Benchmark for cubic ReO3 (Pm-3m)

C11
- lab: 570 GPa (ReO3 type, single crystal, 303 K, free vibration resonance)
- calculated, PET-OMAD-S (machine-learned potential): 642 GPa
- calculated, DFT (PBE): 621.6 GPa
- calculated, r2SCAN+SOC: 674.9 GPa
- calculated, PET-MAD-S 1.6 (machine-learned potential): 619.4 GPa
- calculated, optB88-vdW: 633 GPa
- calculated, DFT (PBEsol): 658.2 GPa
- calculated, DFT (r2SCAN): 684 GPa

Plasma energy
- lab: 5.5 eV (by Drude analysis of optical data, on a bulk sample)
- calculated, rev-vdW-DF2: 5.604 eV
- calculated, SCAN: 5.865 eV
- calculated, vdW-DF: 5.562 eV
- calculated, DFT (r2SCAN): 5.87 eV
- calculated, r2SCAN, from the Fermi surface: 5.86 eV
- calculated, DFT (PBEsol): 5.811 eV
- calculated, RPBE: 5.556 eV
- calculated, SOGGA: 5.775 eV
- calculated, DFT (LDA): 5.814 eV
- calculated, r2SCAN+D3(BJ)-ATM: 5.878 eV

C44
- lab: 68 GPa (ReO3 type, single crystal, 303 K, free vibration resonance)
- calculated, DFT (PBEsol): 68.14 GPa
- calculated, r2SCAN+SOC: 74.86 GPa
- calculated, PET-MAD-S 1.6 (machine-learned potential): 76.02 GPa
- calculated, PET-OMAD-S (machine-learned potential): 72.36 GPa
- calculated, optB88-vdW: 69.42 GPa
- calculated, DFT (PBE): 69.82 GPa
- calculated, DFT (r2SCAN): 74.8 GPa

Formation energy
- lab: -588.6 kJ/mol, or -1.525 eV/atom (formation enthalpy, Knudsen effusion with mass spectrometry)
- calculated, DFT (r2SCAN): -1.765 eV/atom
- calculated, DFT (PBE): -1.668 eV/atom

Lattice constant a
- lab: 3.734 Å (simple cubic)
- lab: 3.748 Å (cubic ReO3 type, X-ray diffraction)
- lab: 3.75 Å (cubic ReO3 type, approximate value)
- calculated, DFT (PBE): 3.775 Å
- calculated, DFT (r2SCAN): 3.747 Å
- calculated, DFT (PBEsol): 3.747 Å

Resistivity at 300 K
- lab: 6.95 μΩ cm (300 K)
- lab: 10 μΩ cm (300 K)
- lab: 9.2 μΩ cm (295 K)
- calculated, DFT (r2SCAN): 5.95 μΩ cm
- calculated, DFT (PBEsol): 5.159 μΩ cm
- calculated, the Boltzmann equation for a metal (on r2SCAN's electron-phonon coupling, with PBEsol's spin-orbit correction): 6.43 μΩ cm